anti-NiAs-type NbN by PBEsol => near-Fermi-level density of states (DOS, window half-width ≈ 0.4 eV) 0.218 states/eV per atom
MnNi4Cu3 [P4/mmm, no. 123] by LDA => cell volume per atom 10.4 Å3/atom
Nb2Pd [I4/mcm] by PBEsol (remark: doubtful: two programs disagree under PBEsol) => extinction coefficient at 589 nm 4.322
TiCo [Pm-3m, no. 221] by WC (remark: doubtful) => magnetic moment 0.39 Bohr magnetons per atom
4H-SnSe2 by r²SCAN+D3(BJ) => calculated VBM–CBM gap 0.76 eV; vs lab value: SnSe2 (trigonal, P-3m1): band gap = 0.97 eV
In3GaTe2S2 [Pm] by PBEsol => reciprocal of the direction-averaged inverse hole effective mass 0.604 m_e
ceria (CeO2) [Fm-3m, no. 225] by rev-vdW-DF2 => longitudinal wave velocity of the polycrystalline aggregate 6.078 km s⁻¹, isotropic aggregate VS 3.055 km s⁻¹, θD from elastic constants 427.5 K; vs lab value: longitudinal speed of sound = 6.357 km/s (cubic fluorite, ceramic, ultrasonic time of flight in Paris-Edinburgh press), transverse speed of sound = 3.39 km/s (cubic fluorite, ceramic, ultrasonic time of flight in Paris-Edinburgh press), Debye temperature = 455 K (polycrystal, calorimetric, T^3 term of the heat capacity below 10 K)
ordered NbMo2.5W2.5 [P2/m, no. 10], 1 + 1 superlattice by r²SCAN => near-Fermi-level density of states (DOS, window half-width ≈ 0.4 eV) 0.457 states/eV per atom
ScCoB2 [Amm2] by MACE-MPA-0 (machine-learned potential) => formation energy per atom -0.33 eV per atom
TiTe [P-6m2] by HSE06 => calculated VBM–CBM gap 0.00 eV
Fe2Ni5Pd5 [Pmma, no. 51], 2 + 2 superlattice by EAM (force field) => bulk modulus 158 GPa
InNbO4 [Cmcm, no. 63] by B3LYP => calculated VBM–CBM gap 5.24 eV